Simulation summary

Calculations on GaYSc2N4 (space group R3m) (at the lattice parameters of Sc2InGaN4) with CAM-B3LYP yield a computed direct gap Eg,dir of 5.862 eV.
Calculations on AgBC4N4 (space group P-43m) (under uniaxial strain of +0.75% in the [111] direction) with RS-DDH yield a computed direct gap Eg,dir of 8.210 eV.
With TPSS, we obtain for Zn4CdS5 (space group R3m) a computed direct gap Eg,dir of 1.779 eV. Experimentally, Zn4CdS5 (alloy, F-43m) has a band gap of 3.25 eV (film, 190 nm, optical absorption).
With DFT (r2SCAN), we obtain for GaCdCuS3 (space group Cm) ((001) plane strained biaxially by +3%, remaining dimensions unchanged) a computed direct gap Eg,dir of 0.342 eV.
With r2SCAN0, we obtain for AgCsO2 (space group Pmmm) a computed direct gap Eg,dir of 3.564 eV.
With hybrid DFT (HSE06), we obtain for monoclinic CaC2-II a computed direct gap Eg,dir of 4.003 eV.
Calculations on C2Br4S2 (space group P21/c) (on the lattice of C2Cl4S2) with HSE06+D3(BJ) yield a computed direct gap Eg,dir of 3.709 eV.
With DFT (PBEsol), we obtain for Al3GaP3Sb (space group Amm2) a computed direct gap Eg,dir of 0.460 eV.
Calculations on TlBa2SbO6 (space group I4/m) with hybrid DFT (HSE06) yield a computed direct gap Eg,dir of 1.642 eV.
With HSE06+D3(BJ), we obtain for Sn5GeAs6 (space group Cm) a computed direct gap Eg,dir of 0.605 eV.
With DFT (PBEsol), we obtain for Na2Se5 (space group C2/m) (at the lattice parameters of Na2Te5) (remark: doubtful: the gap is so narrow that the bands may be crossed or inverted) a computed direct gap Eg,dir of 0.599 eV.
With RS-DDH+SOC, we obtain for CdSrBaBr6 (space group Imm2) a computed direct gap Eg,dir of 4.132 eV.
Calculations on tetragonal WBaO4 (under biaxial strain of -1% in the (001) plane) with SCAN yield a computed direct gap Eg,dir of 5.248 eV.
Calculations on TiLa2MgO6 (space group C2/m) with hybrid DFT (HSE06) yield a computed direct gap Eg,dir of 5.049 eV.
Calculations on Na2KCsS2 (space group P4mm) with hybrid DFT (HSE06) yield a computed direct gap Eg,dir of 3.421 eV.
Calculations on Ga2PSb (space group I-42d) with hybrid DFT (HSE06) yield a computed direct gap Eg,dir of 1.623 eV.
Calculations on AlIn3As2Sb2 (space group P3m1) (under uniaxial strain of -1% in the [0001] direction) with HSEsol yield a computed direct gap Eg,dir of 0.176 eV and a uniaxial tensile stress (negative in compression) of -1.152 GPa.
With DFT (r2SCAN), we obtain for Zn5Mg2Te7 (space group R3m) a computed direct gap Eg,dir of 1.887 eV.
With HSE03, we obtain for Ga2S2Te (space group I4_1md) (under uniaxial strain of -1.5% in the [100] direction) a computed direct gap Eg,dir of 2.881 eV.
Calculations on Y2Sc3AgSe8 (space group R3m) with hybrid DFT (HSE06) yield a computed direct gap Eg,dir of 2.314 eV.
Calculations on CdMgRb2F6 (space group Fm-3m) with HLE17 yield a computed direct gap Eg,dir of 6.886 eV.
Calculations on full-Heusler NbFe2Al (space group Fm-3m) (+1% biaxial strain in the (110) plane) with vdW-DF yield a computed direct gap Eg,dir of 0.200 eV.
With DD-r2SCANH, we obtain for NaGeCl3 (space group R3c) ((0001) plane strained biaxially by +2.25%, remaining dimensions unchanged) a computed direct gap Eg,dir of 6.944 eV.
Calculations on TiMg2GeO6 (space group C2/m) (at the lattice parameters of Mg2SiGeO6) with DFT (PBEsol) yield a computed direct gap Eg,dir of 2.266 eV.
With hybrid DFT (HSE06), we obtain for Zn2MgSSe2 (space group I-4m2) a computed direct gap Eg,dir of 2.983 eV.
Calculations on SnGe2S6 (space group Fdd2) with hybrid DFT (HSE06) yield a computed direct gap Eg,dir of 3.449 eV.
Calculations on GeSi2 (space group P-3m1) (at 1 GPa) with GFN1-xTB (tight binding) yield a computed direct gap Eg,dir of 0.811 eV.
With hybrid DFT (HSE06), we obtain for Mg2C3 (space group Pnnm) (-3.6% biaxial strain in the (001) plane) a computed direct gap Eg,dir of 3.797 eV, a ΔE vs. the undeformed cell of 20.70 meV per atom and a mean in-plane normal stress in the tension-positive convention of -7.132 GPa.
Calculations on Ge3Se4O2 (space group P1) (under biaxial strain of -1.2% in the (010) plane) with MGGAC yield a computed direct gap Eg,dir of 2.431 eV.
With MS1, we obtain for ZnCdS2 (space group P-4m2) (under uniaxial strain of +1.6% in the [001] direction) a computed direct gap Eg,dir of 1.856 eV.
Calculations on Rb2NbSeCl5 (space group I4mm) (at 4 GPa) with HSEsol yield a computed direct gap Eg,dir of 2.246 eV.
Calculations on Cu2ZrS3 (space group C2/m) with HISS+SOC yield a computed direct gap Eg,dir of 1.974 eV.